Calculated properties

HSE06 predicts that NaAgCaBr4 in Imma has a calculated smallest direct band-gap energy Eg,dir of 4.32 eV and a calculated band-gap energy (incl. SOC) of 4.25 eV.

r2SCAN gives NaAc2TaO6 in P2_1/c a calculated smallest direct band-gap energy Eg,dir of 4.83 eV and a calculated band-gap energy (incl. SOC) of 4.67 eV.

HSE06 gives C8H8DyNO9 in P-1 (remark: 4f levels left out) a calculated smallest direct band-gap energy Eg,dir of 3.93 eV.

HSE06 predicts that mercury(II) iodide nitrate in Pnma has a calculated smallest direct band-gap energy Eg,dir of 3.65 eV, a calculated band-gap energy (incl. SOC) of 3.60 eV and a calculated direct gap Eg,dir with spin-orbit coupling included of 3.60 eV.

HSE06 predicts that FrCuUTe3 in Cmcm has a calculated smallest direct band-gap energy Eg,dir of 1.76 eV.

HSE06 gives Ra2MgB6O12 in R-3 a calculated smallest direct band-gap energy Eg,dir of 7.10 eV, a calculated band-gap energy (incl. SOC) of 6.80 eV and a calculated direct gap Eg,dir with spin-orbit coupling included of 7.08 eV.

HSE06 gives manganese tris(metaphosphate) in Cc a calculated smallest direct band-gap energy Eg,dir of 3.30 eV.

r2SCAN+rVV10 predicts that CmH2Cl in P-3m1 has a calculated smallest direct band-gap energy Eg,dir of 2.11 eV.

r2SCAN gives KDyMo2O8 in Pbcn (remark: 4f levels left out) a calculated smallest direct band-gap energy Eg,dir of 3.94 eV.

HSE06 predicts that CdSiSb2 in I-42d has a calculated smallest direct band-gap energy Eg,dir of 0.94 eV, a calculated band-gap energy (incl. SOC) of 0.78 eV and a calculated direct gap Eg,dir with spin-orbit coupling included of 0.78 eV.

HSE06 gives IrPTe in Pca21 a calculated smallest direct band-gap energy Eg,dir of 2.09 eV, a calculated band-gap energy (incl. SOC) of 1.30 eV and a calculated direct gap Eg,dir with spin-orbit coupling included of 1.99 eV.

HSE06 predicts that Cs2TiS3 in Cmcm has a calculated smallest direct band-gap energy Eg,dir of 2.23 eV and a calculated band-gap energy (incl. SOC) of 2.23 eV.

r2SCAN+U gives Cs3UBr6 in P21/c a calculated smallest direct band-gap energy Eg,dir of 2.59 eV and a calculated band-gap energy (incl. SOC) of 2.32 eV.

HSE06 predicts that diindium trisulfide in Cc has a calculated smallest direct band-gap energy Eg,dir of 2.13 eV and a calculated band-gap energy (incl. SOC) of 2.13 eV. When In2S3 (β, I41/amd) is measured, the smallest direct gap is 2.0 eV (300 K, optical) and the band gap is 2.1 eV (indirect).

HSE06 predicts that disilver dimolybdate in C2/m has a calculated smallest direct band-gap energy Eg,dir of 3.30 eV and a calculated band-gap energy (incl. SOC) of 3.22 eV. When Ag2Mo2O7 (P-1) is measured, the smallest direct gap is 2.71 eV (diffuse reflectance) and the band gap is 2.63 eV (diffuse reflectance).

HSE06 predicts that NaSr2RuO6 in P2_1/c has a calculated smallest direct band-gap energy Eg,dir of 1.18 eV.